| Crystal | Space group | Case | expt. | Functional | Result |
|---|---|---|---|---|---|
| C | Fd-3m | - | a = 3.567 Å (diamond, 298 K, natural specimen, X-ray diffraction), density 3.5 g/cm³ (diamond, CVD) | DFT-PBEsol | lattice constant a 3.554 Å; density 3.555 g/cm³; mean distance to the nearest neighbour 1.539 Å; shortest distance from C to its first shell of neighbours 1.539 Å; longest distance from C to its first shell of neighbours 1.539 Å |
| Ag4CuInSn2 | Pm | - | - | DFT (r2SCAN) | density of states within about 0.2 eV of the Fermi level 0.285 states/eV per atom |
| tetragonal CaIrO3 (calcium iridate) | I4/mcm, tetragonal | - | CaIrO3 (Cmcm): volume 11.31 Å³/atom (205 K, diffraction) | SevenNet-l3i5 (machine-learned potential) | volume 11.9 Å³ per atom |
| rhombohedral B2NP | R3m, rhombohedral | - | - | DFT (LDA) | shear modulus (Hill average) 198.0 GPa; Young's modulus (Hill average) 460.1 GPa; elastic constant C11 467.5 GPa; elastic constant C12 89.59 GPa; elastic constant C13 77.74 GPa |
| CdBiSbTe4 | - | sheet | - | hybrid DFT (HSE06) | electron affinity 4.23 eV |
| cubic NaPF6 (sodium hexafluorophosphate) | Fm-3m, cubic | - | volume 13.79 Å³/atom (diffraction) | PET-OMAD-S (machine-learned potential) | volume 15.2 Å³ per atom |
| InTe | C2/m | -3% biaxial strain in the (001) plane | unstrained InTe (Fm-3m): volume 29.22 Å³/atom (diffraction) | PBE+D3(BJ) | volume 30.7 Å³ per atom |
| Bi2VSbO8 | I-4 | - | - | HSEsol | computed smallest direct gap 3.531 eV |